Simulation summary

CuMo (space group Pmma)
functional: PET-OMAD-S (machine-learned potential)
volume: 13.4 Å³ per atom

Ni8Co (space group I4/mmm)
functional: WC
density of states within about 0.2 eV of the Fermi level: 1.378 states/eV per atom
spin polarisation near the Fermi level: -75.59 %
largest spin moment on one atom: 1.797 μB

Ir2Nb (space group Cmcm)
functional: DFT (LDA)
remark: doubtful: it includes the strain energy of another functional's geometry
energy of formation: -0.46 eV per atom

Rh4TiHf3As4 (space group P-43m)
functional: PBEsol+DMFT
largest lasting moment of a d shell in the paramagnet: 0.057 μB
largest instantaneous moment of a d shell: 1.547 μB

ScGaK2O4 (space group P2/m)
functional: HISS+SOC
computed band gap: 6.07 eV

SnBa2O4 (space group Fddd)
functional: SCAN+rVV10
volume: 19.9 Å³ per atom
measured: SnBa2O4 (I4/mmm): volume 16.17 Å³/atom (diffraction)

FeCaSrBaO5 (space group Imm2)
functional: PET-OMat-S (machine-learned potential)
lowest optical phonon at the zone centre (negative if imaginary): 71.20 cm⁻¹

Cu2SiS3 (space group Cmc21), biaxially strained by +0.75% in the (010) plane
functional: DFT-PBEsol
volume: 17.2 Å³ per atom

In2O3 (space group P63/mmc)
functional: DFT-PBEsol
computed smallest direct gap: 1.020 eV
measured: In2O3 (Ia-3): optical gap 3.7 eV (roughly, the onset of strong absorption, above a weak onset, at an unstated temperature)

NiPdAg3 (space group P2/m), external pressure of 8 GPa
functional: DFT-PBEsol
volume: 14.3 Å³ per atom

Mg3BeSeTe3 (space group P3m1)
functional: AK13
hole mass (harmonic mean over directions): 0.679 m_e

Li2BaS2 (space group I4/mmm)
functional: DFT-HSE06
density: 3.556 g/cm³
mean distance to the nearest neighbour: 2.611 Å
lattice constant a: 3.954 Å
lattice constant c: 12.86 Å
mean distance from the S site to its 4 nearest neighbours: 2.433 Å